Y2NiGe3 [P6/mmm, #191], (11-20) biaxial strain, ε = +3%
functional: r2SCAN
average volume per atom: 20.5 Å³ per atom

Co2Cu3In5 [P3m1, #156]
functional: r2SCAN
average volume per atom: 17.9 Å³ per atom

BiSb3Te6 [C2]
functional: PBEsol
average volume per atom: 31.0 Å³ per atom

Sr2Zr3O8 [C2/m, #12], under 8 GPa
functional: HSE06
average volume per atom: 14.4 Å³ per atom

Ti2Co3Ni2Al3 [P4mm, #99], under 6 GPa
functional: PBEsol
average volume per atom: 11.6 Å³ per atom

Au2SiSTe2 [I4mm]
functional: PBEsol
average volume per atom: 22.4 Å³ per atom

RuCu3Al3 [R3m]
functional: r2SCAN
average volume per atom: 13.5 Å³ per atom

LiCo2IO6 [R3, #146]
functional: PET-OMat-S (machine-learned potential)
average volume per atom: 10.2 Å³ per atom

Ta6NbMo5 [Immm, #71]
functional: MACE-MPA-0 (machine-learned potential)
average volume per atom: 17.1 Å³ per atom

CsCl-type CoGa, (111) biaxial strain, ε = -0.75%
functional: OFR2
average volume per atom: 11.2 Å³ per atom
experimental value: unstrained CoGa (Pm-3m): volume = 11.98 Å³/atom (diffraction)

Co6CuAu [P2/m, #10]
functional: PET-OMat-S (machine-learned potential)
average volume per atom: 12.0 Å³ per atom

ErSeBr [Pmmn, #59]
functional: r2SCAN+D3(BJ)
remark: not the ground state
average volume per atom: 30.1 Å³ per atom

CaLaFe4Pb4 [P4/mmm]
functional: HSE06
average volume per atom: 24.5 Å³ per atom

Nb3W2Mo4 [P-3m1, #164]
functional: HSE06
average volume per atom: 16.2 Å³ per atom

Sc2MnNi [P4/mmm, #123]
functional: PET-OMat-S (machine-learned potential)
average volume per atom: 16.5 Å³ per atom

C8H7ClO2Ru [P-1, #2]
functional: r2SCAN+D3(BJ)
remark: doubtful: the cell isn't fully relaxed
average volume per atom: 11.5 Å³ per atom

Al3B3N4As2 [P3m1, #156]
functional: PET-OMAD-S (machine-learned potential)
average volume per atom: 10.8 Å³ per atom

CsCl-type MgO
functional: r2SCAN
average volume per atom: 9.0 Å³ per atom
experimental value: MgO (Fm-3m): volume = 9.34 Å³/atom (296 K, diffraction)

LaPt5As [P4/mmm, #123]
functional: r2SCAN
average volume per atom: 18.0 Å³ per atom

Rh2AgGe [P4/mmm, #123], P4/mmm ordering, 33% unlike pairs
functional: SevenNet-l3i5 (machine-learned potential)
average volume per atom: 15.2 Å³ per atom

LaAu6Si2 [P4/mmm, #123], (001) biaxial strain, ε = +1.6%
functional: CHGNet 0.3.0 (machine-learned potential)
average volume per atom: 19.4 Å³ per atom

B2 CoAl
functional: HSE06
average volume per atom: 11.1 Å³ per atom

Ir2Ga2Ge [P-3m1]
functional: MACE-MPA-0 (machine-learned potential)
remark: doubtful: it relaxed to a cell whose proportions differ from the given one's by over 8%
average volume per atom: 16.3 Å³ per atom

Li2RuO3 [C2/c, #15], C2 ordering, 56% unlike pairs
functional: PBEsol
remark: doubtful
average volume per atom: 8.6 Å³ per atom